Crystal  Symmetry  Theory  Result  lab value
Na2FeCl4  Pbam  r²SCAN+U+rVV10  theoretical lowest direct bandgap 3.49 eV  -
monoclinic Ru$_{2}$SeS$_{3}$  P2$_{1}$, #4  hybrid DFT (HSE06)  theoretical lowest direct bandgap 1.80 eV; theoretical E$_{g}$ (with SOC) 1.48 eV  -
monoclinic SbSe$_{2}$  C2/m, #12  hybrid DFT (HSE06)  theoretical lowest direct bandgap 1.12 eV  -
hexagonal LuGaO$_{3}$  P6$_{3}$cm, #185  hybrid DFT (HSE06)  theoretical lowest direct bandgap 4.65 eV  -
trigonal BaCa$_{2}$MgSi$_{2}$O$_{8}$  P$\bar{3}$, #147  hybrid DFT (HSE06)  theoretical lowest direct bandgap 7.06 eV  -
hexagonal La$_{2}$O$_{2}$S  P$\bar{3}$m1, #164  hybrid DFT (HSE06)  theoretical lowest direct bandgap 4.42 eV; theoretical E$_{g}$ (with SOC) 4.06 eV  -
rhombohedral BiSb$_{3}$Se$_{6}$  R3m, #160  hybrid DFT (HSE06)  theoretical lowest direct bandgap 0.67 eV; theoretical E$_{g}$ (with SOC) 0.39 eV  -
orthorhombic Ca$_{5}$V$_{3}$O$_{12}$  Pnma, #62  hybrid DFT (HSE06)  theoretical lowest direct bandgap 0.64 eV  -
monoclinic CaLaFeSnO$_{6}$  Pc, #7  hybrid DFT (HSE06)  theoretical lowest direct bandgap 3.54 eV  -
rhombohedral Pb$_{4}$GeTe$_{5}$  R$\bar{3}$m, #166  hybrid DFT (HSE06)  theoretical lowest direct bandgap 0.97 eV; theoretical E$_{g}$ (with SOC) 0.14 eV  -
trigonal HfZr$_{2}$Se$_{6}$  P$\bar{3}$m1, #164  r²SCAN+rVV10  theoretical lowest direct bandgap 1.36 eV  -
AlSb  F-43m  HSE06+D3  theoretical lowest direct bandgap 2.63 eV; theoretical E$_{g}$ (with SOC) 1.48 eV; crystal density 4.38 g/cc; formation energy with respect to competing phases -179 meV per atom  smallest direct gap 2.3 eV (zincblende, 295 K, critical point E0, electroreflectance), band gap 1.6 eV, density 4218 kg/m³ (298 K)
MgAl2B28  P1  hybrid DFT (HSE06)  theoretical lowest direct bandgap 1.54 eV; crystal density 2.63 g/cc; formation energy with respect to competing phases -44 meV per atom  Mg0.5AlB14 (alloy, MgAlB14 type, orthorhombic, Imma): density 2.6 g/cm³
Fe3Sb2O4Br4  Cmce  hybrid DFT (HSE06)  theoretical lowest direct bandgap 2.70 eV  -
Na2LiCl3  P-3m1  hybrid DFT (HSE06)  theoretical lowest direct bandgap 6.81 eV  -
α-BaCu$_{2}$S$_{2}$  -  hybrid DFT (HSE06)  theoretical lowest direct bandgap 2.03 eV; theoretical E$_{g}$ (with SOC) 2.03 eV  band gap 2.3 eV (α)
cubic Bi$_{3}$Al$_{5}$O$_{12}$  Ia$\bar{3}$d, #230  hybrid DFT (HSE06)  theoretical lowest direct bandgap 4.62 eV; theoretical E$_{g}$ (with SOC) 3.82 eV; crystal density 6.89 g/cc; formation energy with respect to competing phases 70 meV per atom  -
rhombohedral ThNI  R$\bar{3}$m, #166  hybrid DFT (HSE06)  theoretical lowest direct bandgap 2.88 eV  -
YAgS2  R3m  hybrid DFT (HSE06)  theoretical lowest direct bandgap 3.36 eV; theoretical E$_{g}$ (with SOC) 2.58 eV  -
Rb3BiBr6  Pnma  hybrid DFT (HSE06)  theoretical lowest direct bandgap 4.02 eV; theoretical E$_{g}$ (with SOC) 3.07 eV  -
orthorhombic LaBO$_{3}$  Pnma, #62  hybrid DFT (HSE06)  theoretical lowest direct bandgap 6.70 eV; crystal density 5.31 g/cc; formation energy with respect to competing phases -62 meV per atom  LaBO3 (high-temperature monoclinic, P21/m): density 5.12 g/cm³ (X-ray density)
orthorhombic ScInS$_{3}$  Cmc2$_{1}$, #36  hybrid DFT (HSE06)  theoretical lowest direct bandgap 2.74 eV; theoretical E$_{g}$ (with SOC) 2.64 eV  -
tetragonal AgCuZnSiTe$_{4}$  I$\bar{4}$, #82  hybrid DFT (HSE06)  theoretical lowest direct bandgap 0.95 eV; theoretical E$_{g}$ (with SOC) 0.72 eV  -
CaAgVO4  Pnma  r²SCAN+U  theoretical lowest direct bandgap 2.70 eV  -
triclinic Ag$_{3}$V$_{4}$O$_{12}$  P1, #1  r²SCAN+U  theoretical lowest direct bandgap 0.17 eV  -
HgCd3Se4  P-43m  hybrid DFT (HSE06)  theoretical lowest direct bandgap 1.06 eV; theoretical E$_{g}$ (with SOC) 0.93 eV  -
tetragonal Mg$_{4}$HgS$_{5}$  I$\bar{4}$, #82  hybrid DFT (HSE06)  theoretical lowest direct bandgap 3.43 eV; crystal density 3.27 g/cc  -
monoclinic GeSiTe$_{3}$  P2$_{1}$/c, #14  hybrid DFT (HSE06)  theoretical lowest direct bandgap 1.74 eV; theoretical E$_{g}$ (with SOC) 1.62 eV  -
monoclinic Zr$_{3}$SnO$_{7}$  P2$_{1}$/m, #11  hybrid DFT (HSE06)  theoretical lowest direct bandgap 3.98 eV; theoretical E$_{g}$ (with SOC) 3.71 eV  -
tetragonal HfBr$_{2}$F$_{2}$  P4/mmm, #123  HSE06+D3  theoretical lowest direct bandgap 3.93 eV; theoretical E$_{g}$ (with SOC) 3.73 eV; crystal density 4.22 g/cc; formation energy with respect to competing phases 97 meV per atom  -
monoclinic GaGeO$_{3}$  C2/c, #15  hybrid DFT (HSE06)  theoretical lowest direct bandgap 3.36 eV; crystal density 5.16 g/cc; formation energy with respect to competing phases 236 meV per atom  -
trigonal BiCuTe$_{2}$  P3m1, #156  hybrid DFT (HSE06)  theoretical lowest direct bandgap 1.06 eV; theoretical E$_{g}$ (with SOC) 0.00 eV  -